Computed values

Compound	Symmetry	Case	Theory	Remark	Result	experiment
As3CuPb2	Cc	under biaxial strain of +3% in the (010) plane	DFT-r2SCAN	without LO-TO splitting	highest-frequency Γ mode without LO–TO splitting 216 1/cm	-
Ti3WC2As2	P3m1	-	DFT-PBEsol	doubtful: the average over energy may be far from the value at the Fermi level itself, and can even change the other way	density of states within about 0.2 eV of the Fermi energy 0.219 states/eV per atom	-
OSc3Zn	P63/m	-	MACE-MPA-0 (machine-learned potential)	-	formation enthalpy -1.40 eV atom⁻¹	-
PtSiZr	Pnma	-	DFT-r2SCAN	-	volume per atom 16.4 A^3/atom	volume 16.17 Å³/atom (295 K, diffraction)
Ta5NbC4	P4/m	-	DFT-PBEsol	-	softest optical mode frequency at q = 0 (negative if unstable) 88.80 1/cm	-
VWRhPt	Pmmm	-	GAM	without LO-TO splitting	highest-frequency Γ mode without LO–TO splitting 271 1/cm	-
AuNTi3	Pm-3m	-	HISS	doubtful: the cells may be in different spin or electronic states, so their differences needn't come from the stated change	density of states within about 0.2 eV of the Fermi energy 0.261 states/eV per atom; near-EF spin polarization 24.14 %; largest on-site spin moment 0.474 μB	-
Ta2PdSb3	P-4m2	-	DFT-HSE06	-	bulk modulus B0 147 GPa	-
Hg4Zn4Se5S3	P1	-	MACE-MPA-0 (machine-learned potential)	-	bulk modulus B0 51 GPa	-
Li2SSe2Si	Imm2	-	DFT-HSE06	-	theoretical lowest direct bandgap 1.416 eV	-
CaSnTeO6	P312	-	HSE06+BSE	-	ground-state direct-exciton binding energy 1.072 eV; energy of the lowest optically active exciton 3.782 eV; n_BSE(589 nm) 1.914	-
Ga3NPSb	P3m1	external pressure of 2 GPa	DFT-HSE06	-	softest optical mode frequency at q = 0 (negative if unstable) 47.55 1/cm	-